Simulation summary

Compound & Space group & Method & Cell volume per atom [Å3/atom] & observed \\
\hline
InMgAgSe3 & Cm & r2SCAN+rVV10 & 27.1 & - \\
Al6NdLa & P-6m2 & DFT-r2SCAN & 21.8 & - \\
Ga4Cu4Zr3 & Immm & DFT-r2SCAN & 15.8 & - \\
RbAgIn & P21/m & DFT-r2SCAN & 34.8 & - \\
FeYB4 & Pbam & DFT-r2SCAN & 9.6 & - \\
TiBa2S4 & Pnma & DFT-r2SCAN & 27.9 & volume 27.27 Å³/atom (diffraction) \\
Fe5Ni2ZnSb16 & P2/m & DFT-r2SCAN & 21.4 & - \\
AcNb4O6 & P4/mmm & DFT-r2SCAN & 12.9 & - \\
MnFeSn4 & I422 & DFT-r2SCAN & 20.0 & - \\
La3Nb8O24 & C2/m & DFT-r2SCAN & 14.0 & - \\
YNi3 & R-3m & DFT-r2SCAN & 14.1 & volume 14.57 Å³/atom (diffraction) \\
Al2Mg4La & P4_2/mnm & DFT-r2SCAN & 23.7 & - \\